Computed values

Nb2MnVPt4 (Cmmm)
functional: GGA-PBEsol
longitudinal acoustic velocity (polycrystalline average): 5.292 km s⁻¹
transverse elastic wave velocity in the polycrystal: 2.928 km s⁻¹
θD^el: 395.9 K

MoCo5 (Cmmm)
functional: GGA-PBEsol
longitudinal acoustic velocity (polycrystalline average): 6.459 km s⁻¹
transverse elastic wave velocity in the polycrystal: 3.588 km s⁻¹
θD^el: 536.6 K

Zn2Si2SbAs3 (C2)
functional: GGA-PBEsol
longitudinal acoustic velocity (polycrystalline average): 5.023 km s⁻¹
transverse elastic wave velocity in the polycrystal: 2.877 km s⁻¹
θD^el: 336.3 K

Ca3LaPd2Zn4 (C2)
functional: r²SCAN
longitudinal acoustic velocity (polycrystalline average): 3.963 km s⁻¹
transverse elastic wave velocity in the polycrystal: 2.040 km s⁻¹
θD^el: 242.4 K

ScCu4Au (F-43m)
functional: SevenNet-0 (machine-learned potential)
longitudinal acoustic velocity (polycrystalline average): 4.246 km s⁻¹
transverse elastic wave velocity in the polycrystal: 1.900 km s⁻¹
θD^el: 263.8 K

BaTiMnP2O (Pmmm)
functional: GGA-PBEsol
longitudinal acoustic velocity (polycrystalline average): 5.393 km s⁻¹
transverse elastic wave velocity in the polycrystal: 3.163 km s⁻¹
θD^el: 403.8 K

ZrAuIn (F-43m)
functional: PET-OMAD-S (machine-learned potential)
longitudinal acoustic velocity (polycrystalline average): 4.242 km s⁻¹
transverse elastic wave velocity in the polycrystal: 2.248 km s⁻¹
θD^el: 266.7 K

MgO (magnesia) (Fm-3m)
functional: PET-OMAD-S (machine-learned potential)
longitudinal acoustic velocity (polycrystalline average): 9.657 km s⁻¹
transverse elastic wave velocity in the polycrystal: 5.963 km s⁻¹
θD^el: 928.4 K
observed: longitudinal speed of sound 9.699 km/s (rock salt, 298 K, Hill average from single-crystal constants, ultrasonic pulse), transverse speed of sound 6.03 km/s (295 K, Voigt-Reuss-Hill average of measured elastic constants), Debye temperature 950 K (cubic, single crystal)

In2AlGa3P6 (P1)
functional: PET-OMAD-S (machine-learned potential)
longitudinal acoustic velocity (polycrystalline average): 5.464 km s⁻¹
transverse elastic wave velocity in the polycrystal: 2.998 km s⁻¹
θD^el: 356.2 K

TiSiO4 (titanium orthosilicate) (F-43m)
functional: MACE-MPA-0 (machine-learned potential)
longitudinal acoustic velocity (polycrystalline average): 8.711 km s⁻¹
transverse elastic wave velocity in the polycrystal: 3.796 km s⁻¹
θD^el: 463.5 K

Cd2GeSiAs3P (P1)
functional: GGA-PBEsol
longitudinal acoustic velocity (polycrystalline average): 4.635 km s⁻¹
transverse elastic wave velocity in the polycrystal: 2.512 km s⁻¹
θD^el: 291.1 K

SrCa2PbTe2Se2 (P2/m)
functional: GGA-PBEsol
longitudinal acoustic velocity (polycrystalline average): 3.814 km s⁻¹
transverse elastic wave velocity in the polycrystal: 2.183 km s⁻¹
θD^el: 231.4 K